{"formula": "ordered NiPtGe0.5Si1.5", "sg": "Pm", "xc": "WC", "remark": "doubtful: it includes the strain energy of another functional's geometry", "excess enthalpy over a mechanical mixture of Pm Pt4GeSi3 and Pm Ni4GeSi3 [meV per atom]": 20.47}
{"formula": "scheelite-type KTcO4", "sg": "I41/a", "xc": "revPBE", "calculated electronic band gap [eV]": 3.33}
{"formula": "TiAg3", "sg": "Imm2", "xc": "EAM (force field)", "remark": "doubtful: the cell and its end members may not have kept one structure", "ΔH_mix from the P63/mmc end members Ti and Ag [meV per atom]": -4.288}
{"formula": "CaGe2", "sg": "P-3m1", "case": "(11-20) face, t_film = 18.3 Å", "xc": "rev-vdW-DF2", "calculated electronic band gap [eV]": 0.00}
{"formula": "ordered Cd0.5Zn0.5S0.5Se0.5", "sg": "R3m", "xc": "PET-OMat-S (machine-learned potential)", "mean atomic volume [Å^3/atom]": 24.8}
{"formula": "Cd3HgSSe3", "sg": "R3m", "xc": "PET-OMat-S+D3(BJ) (machine-learned potential)", "VRH shear modulus G [GPa]": 13.81, "VRH-averaged elastic modulus E [GPa]": 38.01, "elastic constant C11 [GPa]": 75.33, "elastic constant C12 [GPa]": 42.20, "elastic constant C13 [GPa]": 37.45, "elastic constant C33 [GPa]": 76.78}
{"formula": "Rh2SbSe8", "sg": "P-1", "xc": "PET-OMAD-S (machine-learned potential)", "Debye characteristic temperature from elastic data [K]": 255.0}
{"formula": "VSnSe4", "sg": "P2/m", "xc": "r2SCAN+D3(BJ)", "formation energy from the elements [eV per atom]": -0.56}
{"formula": "Ba3GaN3", "case": "(0001) film, about 8 Å thick (on the ordered crystal's own axes), with In for the outermost Ga", "xc": "HSE06", "ionization energy [eV]": 3.51}
{"formula": "TiGe2", "sg": "Immm", "case": "(010) surface, 8.8 Å film", "xc": "PBEsol", "work function [eV]": 4.25}
{"formula": "scheelite-type PbWO4", "sg": "I41/a", "case": "(001) face, t_film = 9.0 Å", "xc": "PBE0@PBE", "calculated electronic band gap [eV]": 5.08, "measured": "bulk PbWO4 (I41/a): optical gap = 3.8 eV (Urbach fit of room-temperature absorption edge)"}
{"formula": "O3-type NaCrS2", "case": "(11-20) face, t_film = 3.5 Å", "xc": "PBEsol", "work function [eV]": 3.85}
{"formula": "ordered Ge0.5Si0.5O2", "sg": "C2221", "case": "(110) face, t_film = 10.2 Å", "xc": "RPBE", "calculated electronic band gap [eV]": 4.08}
{"formula": "HfC", "sg": "P63mc", "case": "(11-20) surface, 9.4 Å film", "xc": "PBE", "remark": "doubtful: the gap is so narrow that the bands may be crossed or inverted", "calculated E_g (direct) [eV]": 0.021}
{"formula": "Bi2Sb4Se3Te6", "sg": "C2/m", "case": "sheet, 1 layer", "xc": "PBEsol+D3(BJ)", "hole conductivity effective mass (directional harmonic mean) [m_e]": 0.523}
{"formula": "tetragonal LaC2", "sg": "I4/mmm", "case": "(110) surface, 14.0 Å film", "xc": "PBE", "average DOS within approximately ±0.2 eV of the Fermi level [states/eV per atom]": 0.321}
{"formula": "ScAlCTe", "sg": "R3m", "xc": "PBEsol", "mean atomic volume [Å^3/atom]": 21.4}
{"formula": "ordered Sn0.5Si0.5O2", "sg": "P2", "xc": "SevenNet-l3i5 (machine-learned potential)", "VRH shear modulus G [GPa]": 17.47, "VRH-averaged elastic modulus E [GPa]": 41.93}
{"formula": "ordered Hf1.5Zr0.5N", "sg": "Amm2", "xc": "LAK", "average DOS within approximately ±0.4 eV of the Fermi level [states/eV per atom]": 0.381}
{"formula": "HfSi7C8", "sg": "Pm", "case": "neutral v_C center (site 7 of 8), 32-atom host supercell, chemical potentials taken from the elemental phases", "xc": "PBEsol", "energy of formation [eV]": 1.68}
{"formula": "Si", "case": "(001) face, slab thickness 13.7 Å, H-passivated", "xc": "optB86b-vdW", "ionization energy [eV]": 5.07}
{"formula": "La2ScAlO6", "sg": "R-3", "xc": "PBE0", "calculated electronic band gap [eV]": 6.99}
{"formula": "ordered Cd0.5Hg0.5ZnPBr0.75Cl0.25", "sg": "Fmm2", "xc": "PET-OMAD-S (machine-learned potential)", "formation energy from the elements [eV per atom]": -0.39}
{"formula": "B2 TiZn", "case": "(110) face, t_film = 8.8 Å", "xc": "PBEsol", "average nearest-neighbor distance ⟨d_NN⟩ [Å]": 2.691, "extent of the slab's atomic coordinates along the surface normal [Å]": 7.039, "minimum nearest-neighbour distance [Å]": 2.675}